With SevenNet-0 (machine-learned potential), we obtain for HfSiO4 (space group I41/amd) an average volume per atom of 11.0 Å³ per atom. Experimentally, it has a volume of 10.73 Å³/atom (diffraction).

With PET-MAD-S 1.6 (machine-learned potential), we obtain for delafossite PdCoO2 (space group R-3m) an average volume per atom of 10.2 Å³ per atom.

Calculations on cerium nickel arsenide (CeNiAs) (space group P63/mmc) with SevenNet-0 (machine-learned potential) yield an average volume per atom of 19.4 Å³ per atom.

Calculations on MoSeTe (space group P63mc) with LDA yield an average volume per atom of 21.4 Å³ per atom.

Calculations on HfZrSe2Te2 (space group C2/m) with rev-vdW-DF2 yield an average volume per atom of 28.6 Å³ per atom.

With LDA, we obtain for tin tungsten oxide (SnWO5) (space group Pmc21) an average volume per atom of 12.8 Å³ per atom.

Calculations on Ge2SiC (space group Cm) with PBEsol yield an average volume per atom of 17.2 Å³ per atom.

Calculations on Mg3ZnTe2Se2 (space group Cmmm) with PET-OMAD-S (machine-learned potential) yield an average volume per atom of 22.6 Å³ per atom.

With PET-OMat-S+D3(BJ) (machine-learned potential), we obtain for HfSSe (space group P3m1) an average volume per atom of 23.0 Å³ per atom.

Calculations on FeGeSi (space group Ima2) with PBEsol yield an average volume per atom of 13.0 Å³ per atom.

With LDA, we obtain for Sn3GeSi2N8 (space group Pm) an average volume per atom of 13.1 Å³ per atom.

Calculations on Se3S (space group Im-3m) with AM05 yield an average volume per atom of 20.4 Å³ per atom.

Calculations on ZnZrO3 (space group C2/m) with rigid-ion Morse (force field) yield an average volume per atom of 13.3 Å³ per atom.

Calculations on indium gallium nitride (InGaN2) (space group Pmn21) with PBE yield an average volume per atom of 13.8 Å³ per atom.

With r²SCAN, we obtain for SnGe2O6 (space group C2) an average volume per atom of 14.7 Å³ per atom.

Calculations on Hf2ZrSe6 (space group P-31m) with MACE-MPA-0+D3(BJ) (machine-learned potential) yield an average volume per atom of 24.1 Å³ per atom.

With PBEsol, we obtain for Ba2BiSbO6 (space group P4/mmm) an average volume per atom of 15.8 Å³ per atom. In the lab, Ba2BiSbO6 (R-3) shows a volume of 15.66 Å³/atom (diffraction).

With PBE, we obtain for hafnium zirconium silicide (HfZr3Si4) (space group Pm) an average volume per atom of 17.7 Å³ per atom.

With PBE, we obtain for SiGe2P4 (space group P21/m) an average volume per atom of 23.5 Å³ per atom.

With vdW-DF-C09, we obtain for Bi4Se5S (space group Pm) an average volume per atom of 28.4 Å³ per atom.

With PBEsol, we obtain for ruthenium cobalt nickel silicide (RuCo2NiSi8) (space group Cmmm) an average volume per atom of 13.2 Å³ per atom.

With MACE-MPA-0+D3(BJ) (machine-learned potential), we obtain for tungsten molybdenum sulfide (WMo2S6) (space group Cm) an average volume per atom of 17.6 Å³ per atom.

With r²SCAN, we obtain for magnesium zinc oxide (MgZnO2) (space group P4/mmm) an average volume per atom of 9.5 Å³ per atom.

With rev-vdW-DF2, we obtain for MoO2Br2 (space group Cc) an average volume per atom of 22.5 Å³ per atom.